First-principles data

barium phosphide (Ba3P14) (P2_1/c) | DFT-HSE06 | theoretical bandgap: 2.45 eV
PCl2F (Pnma) | DFT-HSE06 | theoretical bandgap: 5.31 eV
lithium strontium phosphide (LiSrP) (P6_3/mmc) | DFT-HSE06 | theoretical bandgap: 2.08 eV
bismuth aluminum sulfide (BiAlS3) (P2_1/m) | DFT-HSE06 | theoretical bandgap: 1.89 eV
lithium beryllium arsenide (LiBeAs) (P4/nmm) | DFT-r2SCAN | theoretical bandgap: 1.42 eV
tetragonal GeS2 (I-42d) | DFT-HSE06 | theoretical bandgap: 3.57 eV [measured: GeS2 (amorphous): optical gap 3.07 eV (298 K, Tauc gap)]
NaP5 (Pnma) | DFT-HSE06 | theoretical bandgap: 2.06 eV
Sb2O3 (Fd-3m) | DFT-HSE06 | theoretical bandgap: 4.35 eV [measured: band gap 4.2 eV (senarmontite)]
(SeOF3)(AsF6) (Pnma) | r2SCAN+rVV10 | theoretical bandgap: 2.90 eV
sulvanite-type TaCu3Te4 | DFT-r2SCAN | theoretical bandgap: 1.32 eV
Cd3Hg2SeS4 (Imm2) | DFT-r2SCAN | theoretical bandgap: 0.62 eV
α-B2O3 (P3_121) | DFT-HSE06 | theoretical bandgap: 8.46 eV [measured: band gap 9.0 eV (α, hexagonal)]
B1 PbSe | HSE06 with spin-orbit coupling | theoretical bandgap: 0.20 eV [measured: band gap 0.27 eV (cubic, 300 K)]
RuMgLaBaO6 (R3) | r2SCAN+rVV10 | theoretical bandgap: 1.15 eV
POBr2F (P21/c) | G0W0 with spin-orbit coupling | theoretical bandgap: 7.58 eV
Sc2Zr intermetallic (C2/m) | DFT-r2SCAN | theoretical bandgap: 0.00 eV
Sc2FeRh5B2 (P4/mbm) | DFT-r2SCAN | theoretical bandgap: 0.00 eV
MnAg2GeS4 (I-4) | DFT-HSE06 | theoretical bandgap: 2.34 eV
α-TeO2 (P41212) | DFT-HSE06 | theoretical bandgap: 4.18 eV [measured: band gap 3.69 eV (powder, 295 K, diffuse reflectance)]
BaCdPF (P4/nmm) | r2SCAN+rVV10 | theoretical bandgap: 1.43 eV
BeZnGe2N4 (Pmn2_1) | DD-r2SCANH with spin-orbit coupling | theoretical bandgap: 4.35 eV
CuLi3B3O7 (P-1) | DFT-HSE06 | theoretical bandgap: 4.52 eV
SnTiCa2Si2O10 (P-1) | DFT-HSE06 | theoretical bandgap: 5.08 eV
calcium zinc oxide (CaZn2O3) (Imm2) | DFT-HSE06 | theoretical bandgap: 3.27 eV
potassium silver fluoride (KAg4F5) (I4/m) | DFT-HSE06 | theoretical bandgap: 1.95 eV
CuCd2AlSe4 (I-42m) | DFT-HSE06 | theoretical bandgap: 1.76 eV
Ba4SbAsO (I4mm) | DFT-HSE06 | theoretical bandgap: 1.23 eV
sodium molybdenum oxide (Na2Mo2O7) (Cmce) | DFT-HSE06 | theoretical bandgap: 4.58 eV
AgBr2Cl (P2_1/m) | DFT-HSE06 | theoretical bandgap: 1.86 eV
Na3AlF6 (Immm) | DFT-HSE06 | theoretical bandgap: 8.32 eV
InGeSe (R-3m) | TASK | theoretical bandgap: 0.91 eV
hafnium aluminum carbide (Hf2Al4C5) (R-3m) | DFT-r2SCAN | theoretical bandgap: 0.00 eV